DFT results

Within r2SCAN+rVV10, Cd3I5 (P3m1, #156) is found to have a G of 9 GPa and a Young's modulus E of 23 GPa. Within DFT-r2SCAN, the (110) surface plane of Ca7Sc2O10 (P-1, #2) is found to have a surface formation energy of 1.0 J/m^2. Within DFT-r2SCAN, ScHfAu2N (P3m1, #156) is found to have a magnetic moment of 0.0 μB per atom. AlZr3GeSiTe3 (Pmn21) was studied in r2SCAN+rVV10, where its G equals 62 GPa and its Young's modulus E equals 152 GPa. Within DFT-r2SCAN, MgB16N16 (P-6m2, #187) is found to have a formation energy per atom of -1.3 eV/atom. In4SnSe3S (Pa-3, #205) was studied in a learned potential, on slabs that it relaxed and DFT didn't, where its ⟨γ⟩_Wulff (MLIP-relaxed slabs, not DFT-relaxed) equals 0.69 J/m^2, its fractional contribution of the dominant facet family to the Wulff surface area, using MLFF-relaxed rather than DFT-relaxed slabs equals 53 %, its flatness of the Wulff construction from slabs optimized with a machine-learned interatomic potential and not with DFT equals 1, its equilibrium morphology elongation (slabs optimised with an ML potential, not with DFT) equals 1 and its sphericity Ψ of the Wulff construction from slabs optimized with a machine-learned interatomic potential and not with DFT equals 0.95. SrLaMgFeO6 (P2_1/m, #11) was studied in r2SCAN+rVV10, where its average volume per atom equals 11 Å3/atom. In20Sn3N24 (P31m, #157) was studied in DFT-r2SCAN, where its magnetic moment equals 0.0 μB per atom. KZr3O2N2 (R-3m, #166) was studied in DFT-r2SCAN, where its bulk elastic modulus equals 160 GPa. Cu2Ga2GeSiS8 (C2) was studied in DFT-HSE06, where its formation energy per atom equals -0.6 eV/atom. Ni3AuGe4 (Pm) was studied in DFT-r2SCAN, where its bulk elastic modulus equals 96 GPa. Within DFT-HSE06, germanium diiodide (P6_3/m, #176) is found to have a computed electronic band gap of 1.2 eV. Experimentally, GeI2 (P-3m1) has a band gap of 2.59 eV (optical measurement). Within r2SCAN+rVV10, Hf2Co2SnTe (P-4m2, #115) is found to have an average volume per atom of 18 Å3/atom. Pt3Sb (Pm-3m) was studied in DFT-r2SCAN, where its formation energy per atom equals -0.1 eV/atom. The (0001) surface plane of SnGe6 (R-3, #148) was studied in r2SCAN+rVV10, where its vacuum work function equals 4.6 eV. PdAuBi3 (P2_1/m, #11) was studied in DFT-r2SCAN, where its magnetic moment equals 0.0 μB per atom. Within r2SCAN+rVV10, ZnBeTe2 (I-42d, #122) is found to have an average volume per atom of 25 Å3/atom. ZnIn2SiAs4 (I-4, #82) was studied in DFT-r2SCAN, where its energy above the convex hull of competing phases equals 15 meV/atom. Within DFT-r2SCAN, Mg2Pt3O8 (R-3m) is found to have a formation energy per atom of -1.3 eV/atom. Cu5CdV2O12 (Pn-3) was studied in DFT-r2SCAN, where its G equals 71 GPa and its Young's modulus E equals 191 GPa. PbHf2O5 (P-1) was studied in DFT-r2SCAN, where its volumetric mass density equals 9.78 g/cm3, its energy above the convex hull of competing phases equals 101 meV/atom and its cohesive energy equals 6.78 eV/atom. Within DFT-r2SCAN, the (110) surface plane of LaRu2AsN (Cmcm, #63) is found to have a surface formation energy of 1.4 J/m^2. Within DFT-r2SCAN, the (010) surface plane of Cu2HgSiSe3S (Cm, #8) (remark: on (010), next to Cu, Hg and Se) is found to have an E_ads(dissociated H2, adjacent fragments, r2SCAN) of 0.30 eV. Within DFT-r2SCAN, Ta2Se (P4/nmm, #129) is found to have an area fraction of the dominant facet family in the Wulff shape of 90 %, a flatness of the minimum-surface-energy crystal shape of 18.16 and an equilibrium crystal shape (ECS) elongation of 1. Within r2SCAN+rVV10, the (110) surface of VGa3 (I4/mmm) is found to have a surface formation energy of 1.6 J/m^2. Within DFT-r2SCAN, SrCaU2O8 (R-3m, #166) is found to have a bulk elastic modulus of 150 GPa. La4GeN2 (Cmcm) was studied in DFT-r2SCAN, where its formation energy per atom equals -1.1 eV/atom. Ag3HgAl2 (P-6m2) was studied in DFT-r2SCAN, where its average volume per atom equals 18 Å3/atom. Within DFT-r2SCAN, Ca2NiAu (Amm2, #38) is found to have a G of 25 GPa and a Young's modulus E of 63 GPa. Within DFT-r2SCAN, the (11-1) surface plane of PdThSe2 (P2_1/c, #14) is found to have a surface formation energy of 0.6 J/m^2. Within DFT-r2SCAN, a neutral C vacancy in Ta5CN4 (P63/mmc) is found to have a vacancy-induced Δμ_tot of 0.00 μ_B. AgRh2Se4 (Fd-3m, #227) was studied in r2SCAN+rVV10, where its G equals 13 GPa and its Young's modulus E equals 38 GPa.